Simulation summary

Task: estimate the DFT (PBEsol) result for HfTa2Nb2C5 [Imm2].
Answer: density of electronic states g(E) within roughly 0.4 eV on either side of the Fermi level 0.313 states/eV per atom

Task: estimate the DFT (PBEsol) result for BiOBr [Pnma].
Answer: mean clamped-ion dielectric constant 6.742 and directionally averaged long-wavelength refractive index 2.596
Experimentally, BiOBr (layered BiOBr, P4/nmm) has a refractive index of 2.2 (nanostructure, at 1550 nm, in the basal plane, spectral ellipsometry).

Q: What does hybrid DFT (HSE06) give for a sheet of HfSSe (remark: doubtful)?
A: The electron affinity χ is 4.75 eV.

Task: estimate the DFT-LDA result for a Ti_Sb center (6-fold site) in Sb2Se3 [Pnma] (Ti doping level: 12.5%).
Answer: net spin magnetization integrated over the cell 0.991 μ_B and largest local spin magnetic moment μ_spin 0.863 μ_B